Calculations on KNaTl2Cl4 in P2/m, monoclinic with HSE06 hybrid DFT yield a calculated minimum vertical band gap of 4.414 eV.
Calculations on AuIn2Pd2Sb in R-3m, rhombohedral with DFT-LDA yield a V/N of 19.5 Å^3/atom.
Calculations on SnSe2 in I4/mmm with rVV10 (remark: doubtful) yield a DOS within ~0.2 eV of EF of 0.668 states/eV per atom.
With DFT-LDA, we obtain for ScBrI2 in C2/m, monoclinic (at 1.5 GPa) (remark: without LO-TO splitting) a highest phonon wavenumber at q = 0 (without LO–TO splitting) of 282 cm^-1.
Calculations on Li2PbGeS3Se in Cm, monoclinic (-1% biaxial strain in the (010) plane) with HSE06 hybrid DFT yield a calculated minimum vertical band gap of 2.921 eV.
With DFT (PBEsol), we obtain for LaInGaSn in Pmmm a DOS within ~0.2 eV of EF of 0.487 states/eV per atom, a G_VRH of 34.65 GPa, a polycrystalline Young's modulus (Hill) of 87.90 GPa, a direction-averaged ωp of 5.895 eV, a direction-averaged ρλ of 13.12 10⁻¹⁶ Ω m² and a ν_VRH of 0.269.
Calculations on Li2InGaSe4 in I-4, tetragonal (+3% uniaxial strain along [001], other dimensions held) with r2SCAN meta-GGA yield a mean nearest-neighbour distance of 2.492 Å, a shortest bond length from Li to its first coordination sphere of 2.571 Å and a maximum distance from Li to its first-shell neighbors of 2.599 Å.
With DFT-LDA, we obtain for Te2O2I7F in P1, triclinic (remark: doubtful: it includes the strain energy of another functional's geometry) a heat of formation of -0.75 eV atom⁻¹.
Experiment gives Ga4GeO8 (C2/m) a volume of 10.84 Å³/atom (diffraction). With r2SCAN meta-GGA, we obtain for alpha-Ga4GeO8 a V/N of 10.8 Å^3/atom.
With DFT-LDA, we obtain for Pt2CuGa in P4/mmm, tetragonal a heat of formation of -0.50 eV atom⁻¹.
With r2SCAN meta-GGA, we obtain for Ta2WAl in P4/mmm, tetragonal an electron-phonon resistivity at 300 K of 24.1 micro-ohm cm.
Calculations on TeSe3O8 in Pm, monoclinic with rVV10 yield a heat of formation of -0.84 eV atom⁻¹.